crystal  space group  system  method  V/N [Å³ per atom]  experiment
thorium iron silicide (ThFe2Si2)  I4/mmm, No. 139  ε_[100] = -1.2%, uniaxial  DFT (PBEsol)  15.2  -
melilite-type Sr2MnGe2OS6  -  ISPIN = 1  DFT (PBEsol)  21.9  Sr2MnGe2OS6 (P-421m): volume = 23.42 Å³/atom (293 K, diffraction)
SnPtNi6 intermetallic  P4/mmm, No. 123  -  MACE-MPA-0 (machine-learned potential)  12.6  -
Lu3Rh2Pt intermetallic  P4/mmm, No. 123  -  HSE03  19.2  -
Cs2BaClI3  Immm, No. 71  -  BEEF-vdW  58.7  -
InSeI  P3m1, No. 156  -  rev-vdW-DF2  31.2  InSeI (I41/a): volume = 36.45 Å³/atom (diffraction)
body-centered cubic Al  -  under an applied pressure of 5 GPa  MEAM (force field)  15.9  Al (Fm-3m) at ambient pressure: volume = 16.41 Å³/atom (diffraction)
Bi2O2Se  I4/mmm, No. 139  -  hybrid DFT (HSE06)  18.4  volume = 18.49 Å³/atom (diffraction)